ScTiSbO6 in P-31c, W on Sb's site, in the growth that favours it most; r2SCAN with HSE06 band edges; defect formation enthalpy with the Fermi energy at midgap: -0.81 eV
monoclinic VCaO₃ in C2/c; r2SCAN+U; conduction-band effective mass along c: 0.47 m_e; effective electron mass in the b direction: 0.54 m_e; effective electron mass along a*: 9.7 m_e
Y2Mo4O15 in P21/c, at 300 K; DFT (r2SCAN); lattice thermal conductivity κ_L in the a direction: 1.4 W/mK; lattice thermal conductivity along the b axis: 1.7 W/mK; κ_L,c: 1.3 W/mK
hexagonal ZrCl₃ (zirconium trichloride) in P6₃/mcm; r2SCAN+rVV10; cell volume per atom: 26 A^3/atom; vs expt.: ZrCl3 (C2/m): volume 40.84 Å³/atom (diffraction)
Zr5Pt in Cm; DFT (r2SCAN); zz component of the Pt electric-field-gradient tensor in its principal axis system: 25.2 ×10²¹ V/m²; asymmetry parameter of the electric field gradient at Pt: 0.42
hexagonal AgBaAs in P6₃/mmc; HSE06 with spin–orbit coupling; Seebeck coefficient S (undoped, DOS scattering, 300 K): -251 uV/K
tetragonal Cr₄LaN₄ in I4/m; DFT (r2SCAN); Neel temperature: 806 K; mean-field critical temperature: 1100 K; Curie-Weiss temperature θ_CW: -514 K; magnon band width: 304 meV; maximum magnon propagation speed: 59 km/s
orthorhombic InPt₂La₄ in Pbam; DFT (r2SCAN); zz component of the Pt electric-field-gradient tensor in its principal axis system: -27.3 ×10²¹ V/m²; asymmetry parameter of the electric field gradient at Pt: 0.44; asymmetry parameter of the electric field gradient at In: 0.34
rhombohedral Ag₂Ba₃ in R3̄; DFT (r2SCAN); worst-axis ρ_0λ: 41.9 ×10⁻¹⁶ Ω m²; spin polarization of the current: 5 %
Ba3W2O9 in R-3c, Pm on Ba's site, in the growth that favours it most; r2SCAN with HSE06 band edges; defect formation enthalpy with the Fermi energy at midgap: 0.59 eV
Mg2HfO4 in C2/m, Mg on Hf's site, in the growth that favours it most; r2SCAN with HSE06 band edges (remark: further charges may be stable); ΔE_f(q = -1) with the Fermi energy at the VBM: 4.43 eV; ΔE_f(q = -2) with the Fermi energy at the VBM: 6.44 eV
hexagonal Zn₃Au₂Gd in P6/mmm; DFT (r2SCAN); zz component of the Au electric-field-gradient tensor in its principal axis system: -12.2 ×10²¹ V/m²; asymmetry parameter of the electric field gradient at Au: 0.00